Computed values

hexagonal RbSc(SeO3)2 in P63mc, No. 186
functional: r2SCAN+rVV10
cohesive energy: 4.69 eV per atom

monoclinic Tl2Hg3S4 in C2/c, No. 15
functional: revPBE
remark: it relaxed far from the starting structure
lattice constant a: 13.161 Å
lattice constant b: 6.717 Å
lattice constant c: 16.871 Å
cell angle β: 111.94 degrees

ZnMn2O4 in I41/amd
functional: r2SCAN+D4
remark: in its own antiferromagnetic order
net moment: 0.00 μB/atom

tetragonal BiCuOSe in P4/nmm, No. 129
functional: BLYP
isotropic shear modulus: 12.2 GPa
isotropic Young's modulus: 34.3 GPa
isotropic Poisson's ratio: 0.404
elastic constant C11: 113 GPa
elastic constant C12: 40.2 GPa
elastic constant C13: 39.3 GPa
experiment: Young's modulus = 76.5 GPa (298 K), Poisson's ratio = 0.25 (298 K)

Mn5Si3-type Y5Si3
functional: LAK
lattice constant a: 8.508 Å
lattice constant c: 6.434 Å
experiment: a = 8.429, c = 6.352 Å (Mn5Si3 type)

rhombohedral RbClO3 in R3m, No. 160
functional: BLYP
remark: it relaxed far from the starting structure
highest phonon at Γ with LO-TO splitting: 916 cm⁻¹

NaCl-type YbP
functional: OFR2
energy of formation: -1.36 eV/atom

X2-Y2SiO5 in C2/c, No. 15
functional: r2SCAN0
computed band gap: 7.59 eV
experiment: optical gap = 6.69 eV (8 K)